DFT results

At the r2SCAN50 level, Al6In2As7P (No. 156) shows a volume of 23.1 Å³ per atom.

According to PBEsol, Ba2Fe2O7 (Fd-3m) (on the lattice of Ba2Ru2O7) has a net magnetic moment of 0.58 μB per atom.

According to r²SCAN, Sn2Ge3Se2Te3 (No. 166) has a volume of 26.8 Å³ per atom.

According to PET-MAD-S 1.6 (machine-learned potential), Al2HfF8 (No. 12) has a lowest optical phonon at the zone centre (negative if imaginary) of 58.39 cm⁻¹.

At the r2SCAN+rVV10+SOC level, In7Ir2Ca (No. 139) shows a density of states within about 0.2 eV of the Fermi level of 0.508 states/eV per atom.

At the HSE06 level, CsH2PO4 (Fdd2) shows a theoretical smallest direct gap of 6.952 eV.

According to HSE06, GdSc2ZnN (P4/mmm) has a theoretical band gap of 0.00 eV.

At the HSE06+D3(BJ) level, C14H16N2O6 (No. 2) (under an applied pressure of 2 GPa) shows a theoretical smallest direct gap of 2.606 eV.

At the r2SCAN+SOC level, AlErSi2 (No. 164) shows a density of states within about 0.2 eV of the Fermi level of 0.970 states/eV per atom, a largest spin moment on one atom of 2.702 μB and a largest orbital moment on one atom, in size of 0.956 μB.

At the r²SCAN level, Cu2Ti2GeSiSb2 (No. 115) shows a formation energy of -0.28 eV per atom.

According to vdW-DF-cx, Pt4Fe2MoCu (No. 123) (biaxial ε∥ = +1.5%, (001) plane) has a density of states within about 0.2 eV of the Fermi level of 0.684 states/eV per atom, a spin polarisation near the Fermi level of -18.88 % and a largest spin moment on one atom of 2.894 μB.

At the PBEsol level, Sn2Sb2O7 (No. 12) shows a volume of 13.5 Å³ per atom.

According to PBEsol, AgKF2 (No. 51) has a lowest optical phonon at the zone centre (negative if imaginary) of -114.2 cm⁻¹.

According to rev-vdW-DF2, rock-salt ZnO (remark: doubtful) has a theoretical band gap of 0.83 eV. Experiment gives ZnO (wurtzite, P63mc) a band gap of 3.2 eV.

According to WC, Ti2TaMn (I4/mmm) has a density of states within about 0.2 eV of the Fermi level of 1.254 states/eV per atom.

According to HSE06, ZrNiSi2 (Pmn21) has a volume of 14.2 Å³ per atom.

According to SOGGA11-X, Mg2In2S3Te2 (P-3m1) has a theoretical smallest direct gap of 4.053 eV.

According to MACE-MPA-0 (machine-learned potential), NiCr5Nb6 (No. 71) (ε_[001] = -3.6%, uniaxial) has a volume of 14.9 Å³ per atom.

According to LDA, Sn2Ir (No. 225) has a density of states within about 0.2 eV of the Fermi level of 0.433 states/eV per atom and a mean Fermi velocity of 7.674 10⁵ m/s.

At the PET-MAD-S 1.6+D3(BJ) (machine-learned potential) level, β-InSe (P63/mmc starting geometry) shows a volume of 29.5 Å³ per atom.

At the MS0 level, Pd4CaO8 (No. 166) shows a density of states within about 0.4 eV of the Fermi level of 0.731 states/eV per atom.

At the PBEsol level, Pd2V (No. 71) (biaxial ε∥ = -2%, (010) plane) shows a density of states within about 0.2 eV of the Fermi level of 0.773 states/eV per atom, a mean Fermi velocity of 4.343 10⁵ m/s, an energy relative to the unstrained cell of 8.045 meV/atom and a mean in-plane stress, positive in tension of -5.125 GPa.

At the r²SCAN level, NbTiF6 (No. 225) shows a volume of 16.3 Å³ per atom.

According to WC, Cu2SrSiS4 (No. 112) (under an applied pressure of 3 GPa) has a theoretical smallest direct gap of 1.016 eV. When Cu2SrSiS4 (P31) at ambient pressure is measured, the smallest direct gap is 3.4 eV (powder, diffuse reflectance).